{"formula": "Eu", "sg": "P63/mmc", "xc": "HSE06 hybrid DFT", "mean atomic volume [Å³ per atom]": 51.1, "experimental value": "Eu (Im-3m): volume 47.13 Å³/atom (5 K, diffraction)"}
{"formula": "tetragonal Mo3 Ti5", "sg": "No. 123", "case": "-0.75% strain applied along the [001] axis", "xc": "HSE06 hybrid DFT", "mean atomic volume [Å³ per atom]": 16.3}